Computed values

Q: What does EAM (force field) give for Ta2W2Ti (space group Cm) (-3.6% [001] uniaxial strain, lateral dimensions fixed)?
A: The energy relative to the unstrained cell is 27.27 meV/atom and the uniaxial stress, positive in tension is -15.15 GPa.

Task: estimate the PBE result for TiSiO4 (space group F-43m) (-1.5% biaxial strain in the (001) plane) (remark: without LO-TO splitting).
Answer: top optical phonon 1065 cm⁻¹

Task: estimate the PBE result for Sc2GaAlO6 (space group Cm).
Answer: mean electron mass 0.46 electron masses

Task: estimate the PBEsol result for FeCo (space group Cmmm) (under uniaxial strain of +1.5% in the [100] direction).
Answer: density of states within about 0.2 eV of the Fermi level 0.899 states/eV per atom, mean Fermi velocity 3.603 10⁵ m/s, spin polarisation near the Fermi level -61.36 %, largest spin moment on one atom 2.568 μB, energy relative to the unstrained cell 0.967 meV/atom and uniaxial stress, positive in tension 2.063 GPa
As measured, unstrained FeCo (Pm-3m) has an ordered moment of 2.8 μB (for Fe, ordered alloy, approximate, neutron diffraction and magnetization).

Task: estimate the MACE-MPA-0 (machine-learned potential) result for V3Ga3N8 (space group P-6) (under uniaxial strain of -1.6% in the [11-20] direction).
Answer: volume 13 Å³ per atom

Task: estimate the PBEsol result for AgMgN (space group Pnma) (+1.6% [100] uniaxial strain, lateral dimensions fixed).
Answer: mean distance to the nearest neighbour 2.259 Å, shortest distance from Mg to its first shell of neighbours 2.228 Å and longest distance from Mg to its first shell of neighbours 2.240 Å

Q: What does PET-OMat-S (machine-learned potential) give for HgNaCl2 (space group P4/mmm)?
A: The energy of formation is -1.1 eV per atom.

Q: What does GFN1-xTB (tight binding) give for C5Si7 (space group P3m1)?
A: The volume is 13 Å³ per atom.

Q: What does PET-OMat-S (machine-learned potential) give for PdCo (space group P4/mmm)?
A: The energy of formation is 0.1 eV per atom.

Q: What does GW (G0W0@PBEsol) give for K2TaBiO6 (space group Fm-3m)?
A: The calculated band gap is 1.9 eV.

Q: What does SevenNet-l3i5 (machine-learned potential) give for Pb2ZrTiO6 (space group P4/mmm) (started as P4/mmm) (remark: without LO-TO splitting)?
A: The top optical phonon is 764 cm⁻¹.

Task: estimate the PBEsol result for NbP (space group P6_3/mmc) (wurtzite starting geometry).
Answer: energy relative to the Pnma structure 384.2 meV/atom

Task: estimate the PBE result for CdMgS2 (space group R-3m) (under uniaxial strain of -0.8% in the [11-20] direction).
Answer: lowest optical phonon at the zone centre (negative if imaginary) 106.7 cm⁻¹, mean electronic relative permittivity 6.881 and long-wavelength refractive index (mean over directions) 2.623

Q: What does r²SCAN give for B2NP (space group P3m1)?
A: The density of states within about 0.2 eV of the Fermi level is 0.330 states/eV per atom.

Q: What does rigid-ion Morse (force field) give for tetragonal rutile SnO2 (under uniaxial strain of -2% in the [001] direction) (remark: without LO-TO splitting)?
A: The top optical phonon is 862 cm⁻¹.
Experimentally, unstrained SnO2 (rutile, P42/mnm) has a highest zone-centre phonon of 779.2 cm⁻¹ (powder, Raman).

Task: estimate the r²SCAN result for BiLiK2Cl6 (space group P4/mmm).
Answer: mean electron mass 0.22 electron masses

Q: What does PBEsol give for BiAl3O6 (space group R3)?
A: The mean electron mass is 0.62 electron masses.

Task: estimate the r²SCAN+rVV10 result for Al2AsPO8 (space group I-4) (remark: doubtful: it includes the strain energy of another functional's geometry).
Answer: energy of formation -2.6 eV per atom

Task: estimate the PET-MAD-S 1.6 (machine-learned potential) result for CoVSi (space group Amm2) (biaxial ε∥ = +1.5%, (001) plane).
Answer: energy relative to the unstrained cell 6.926 meV/atom and mean in-plane stress, positive in tension 6.229 GPa

Task: estimate the PBEsol result for SrCaCu2O4 (space group P4/mmm) (remark: doubtful: it includes the strain energy of another functional's geometry).
Answer: energy of formation -1.8 eV per atom

Task: estimate the GLLB-SC result for Y4AsO4Cl (space group P2/m).
Answer: calculated band gap 2.4 eV

Task: estimate the PBE+D3(BJ) result for GaIn3As4 (space group R3m) (remark: doubtful: it includes the strain energy of another functional's geometry).
Answer: energy of formation -0.2 eV per atom

Q: What does PBEsol give for Au2Ba (space group P6/mmm)?
A: The density is 10.74 g/cm³, the mean distance to the nearest neighbour is 3.009 Å, the lattice constant a is 4.829 Å, the lattice constant c is 4.069 Å and the mean distance from the Au site to its 3 nearest neighbours is 2.788 Å.
Experiment gives it a = 4.804, c = 4.119 Å (diffraction).

Task: estimate the PET-OMat-S (machine-learned potential) result for NaLiO8Cl2 (space group Amm2) (+2.4% biaxial strain in the (100) plane).
Answer: energy relative to the unstrained cell 1.512 meV/atom and mean in-plane stress, positive in tension 0.622 GPa

Task: estimate the PET-OMat-S+D3(BJ) (machine-learned potential) result for WMo3S8 (space group Pmm2) (+1.6% biaxial strain in the (001) plane).
Answer: volume 18 Å³ per atom

Q: What does r²SCAN give for PtRu11 (space group Pmm2) (under uniaxial strain of -0.75% in the [100] direction)?
A: The volume is 14 Å³ per atom.

Task: estimate the PBEsol result for NbTiSr2O6 (space group P4/mmm) (biaxial ε∥ = -1.6%, (110) plane).
Answer: strain normal to the (110) plane 1.236 %

Q: What does PBE give for WGeSiO6 (space group P2) (biaxial ε∥ = -1%, (001) plane)?
A: The volume is 16 Å³ per atom.

Task: estimate the PBE result for Y2ScInN4 (space group R3m) (-1.2% biaxial strain in the (0001) plane).
Answer: strain normal to the (0001) plane 0.621 %

Task: estimate the PBE result for BaCaF4 (space group R-3m) (-1% biaxial strain in the (0001) plane).
Answer: volume 17 Å³ per atom

Task: estimate the revPBE result for SnGeS2 (space group Cm) (remark: without LO-TO splitting).
Answer: top optical phonon 231 cm⁻¹

Task: estimate the MACE-MPA-0+D3(BJ) (machine-learned potential) result for InTlS3 (space group R3m) (biaxial ε∥ = -1%, (0001) plane).
Answer: volume 22 Å³ per atom